Calculated properties

Crystal & Space group & Case & Functional & Remark & Result & experiment \\
\hline
InN₂Sc & R3̄m & +3% [0001] uniaxial strain, lateral dimensions fixed & PBE & without LO-TO splitting & highest-frequency Γ mode without LO–TO splitting 542 cm-1 & - \\
WMoS3Se & P3m1 & -1.5% biaxial strain in the (0001) plane, other dimensions held & HSE06@PBE & - & calculated smallest valence-to-conduction band gap at the same k-point 2.046 eV & - \\
tetragonal rutile vanadium(IV) oxide & - & initial structure: rutile & PBEsol & - & electronic density of states near the Fermi level (within about 0.4 eV) 0.555 states/eV per atom; near-EF spin polarization 78.67 %; max. atomic spin moment ms 1.033 μB & - \\
PbFCl-type calcium hydride bromide & - & +1% (001) biaxial strain & revPBE+D3(BJ) & doubtful: it relaxed to a cell whose proportions differ from the given one's by over 8% & volume 18 Å³ per atom & unstrained CaHBr (P4/nmm): volume 19.62 Å³/atom (diffraction) \\
LiScCl4 & - & sheet & SevenNet-l3i5 (machine-learned potential) & without LO-TO splitting & highest-frequency Γ mode without LO–TO splitting 363 cm-1 & - \\
Mg₆SSe₅ & Cm & - & vdW-DF-cx+U & - & effective mass of electrons 0.21 m_0 & - \\
Ga₂Pt₃Zn₃ & Pmm2 & - & SevenNet-l3i5 (machine-learned potential) & without LO-TO splitting & highest-frequency Γ mode without LO–TO splitting 216 cm-1 & - \\
HfPtS4 & P2/m & -2.4% biaxial strain in the (100) plane & rev-vdW-DF2 & - & a-axis lattice constant 5.861 Å; lattice constant b 3.516 Å; lattice parameter c 5.753 Å; calculated density 7.032 g cm⁻³; average distance from each atom to its closest neighbor 2.443 Å; shortest Hf nearest-neighbour distance 2.522 Å & - \\
BaCaO₆Ti₂ & Amm2 & -1% (001) biaxial strain & PBE & - & calculated E_gap 2.3 eV & - \\
rock-salt MgSe & Fm-3m & - & PBEsol & - & εs 17 & - \\
Ge₂TiV & Pmmm & - & PBE & - & electronic density of states near the Fermi level (within about 0.2 eV) 0.748 states/eV per atom & - \\
L12 Fe₃Ni & - & - & PBEsol & - & calculated density 8.918 g cm⁻³; average distance from each atom to its closest neighbor 2.460 Å; a-axis lattice constant 3.479 Å; mean bond length between the Ni site and its 12 nearest neighbours 2.460 Å & - \\